First-principles data

- Sn$_2$Ge$_4$Te$_3$Se$_3$ [Cm, no. 8]: HSE03 theoretical band gap 0.38 eV
- GaAl [R-3m]: RPBE theoretical band gap 0.00 eV
- SiC [P$\bar{6}$m2, no. 187], nanosheet, thickness of 2 layers: PBE0@PBE theoretical band gap 3.45 eV [experiment: bulk SiC (4H, P63mc): band gap 3.26 eV (below 5 K)]
- PbGe [F$\bar{4}$3m, no. 216]: PBEsol+D3 theoretical band gap 0.00 eV
- Ca$_4$PSbO [I4mm, no. 107], (1 0 0)-oriented surface, film 9.1 angstroms in thickness: DFT (PBEsol) theoretical band gap 0.31 eV
- Tl$_6$TeO$_6$ [R$\bar{3}$, no. 148], (0001)-oriented surface, film 7.5 angstroms in thickness: DFT (PBE) theoretical band gap 1.82 eV
- Sn$_3$GeS$_4$, nanosheet: DFT (PBEsol) theoretical band gap 1.40 eV
- TiNbGe2 [Cmmm]: DFT-LDA theoretical band gap 0.00 eV
- MoNi4 [I4/m], (110) surface, 4.1 Å film: DFT (PBEsol) theoretical band gap 0.00 eV [experiment: bulk MoNi4 (I4/m): band gap 0 eV (metallic, no gap)]
- IrO2 [P42/mnm], (100) surface, 11.2 Å film: vdW-DF-cx theoretical band gap 0.00 eV [experiment: bulk IrO2 (rutile, P42/mnm): band gap 0 eV (metallic, no gap)]
- Mo$_4$Se$_7$S [R3m, no. 160], nanosheet, thickness of 2 layers: HSE06@PBE theoretical band gap 1.66 eV
- 2H-SnS$_2$, nanosheet, layer number N = 1: HSE06 hybrid DFT theoretical band gap 2.40 eV [experiment: SnS2 (P-3m1): band gap 2.27 eV (monolayer)]
- Si$_2$CGe [P3m1, no. 156], (11$\bar{2}$0)-oriented surface, film 5.3 angstroms in thickness: optB86b-vdW theoretical band gap 0.00 eV
- B3 AlAs: GW (G0W0@PBE) theoretical band gap 1.97 eV [experiment: band gap 2.2 eV (zinc blende, 300 K)]
- MnP-type PdGe [Pnma], (001) surface, 12.7 Å film: rev-vdW-DF2 theoretical band gap 0.00 eV
- CdSnP$_2$ [P3m1, no. 156], (11$\bar{2}$0)-oriented surface, film 6.2 angstroms in thickness: WC theoretical band gap 0.15 eV [experiment: bulk CdSnP2 (I-42d): band gap 1.17 eV]
- Mg$_3$Lu, (111) surface slab, t ≈ 10 Å, outermost Lu atoms replaced with Sc: revPBE theoretical band gap 0.00 eV
- brucite H$_2$MgO$_2$ [P$\bar{3}$m1, no. 164]: r2SCAN meta-GGA theoretical band gap 5.18 eV
- Hf$_2$GeSi$_3$N$_8$ [Pm, no. 6]: GLLB-SC theoretical band gap 4.00 eV
- CoAl$_5$, (001) surface slab, approximately 13 Å thick, {111} in cubic notation, with iron replacing the outermost aluminum: DFT (PBEsol) theoretical band gap 0.00 eV
- rutile SnO2 [P42/mnm], (100) surface, 7.2 Å film: r2SCAN meta-GGA theoretical band gap 2.04 eV [experiment: SnO2 (P42/mnm): band gap 3.5 eV (n-type electrode)]
- CrB-type NbB, (0 0 1)-oriented surface, film 6.3 angstroms in thickness: r2SCAN meta-GGA theoretical band gap 0.00 eV [experiment: bulk NbB (Cmcm): band gap 0 eV (a metal, no gap)]
- In2GaAlN4 [Cm]: DFT (PBEsol) theoretical band gap 0.88 eV
- Hg$_3$Zn$_2$SeTe$_4$ [Cm, no. 8]: DFT (PBEsol) theoretical band gap 0.00 eV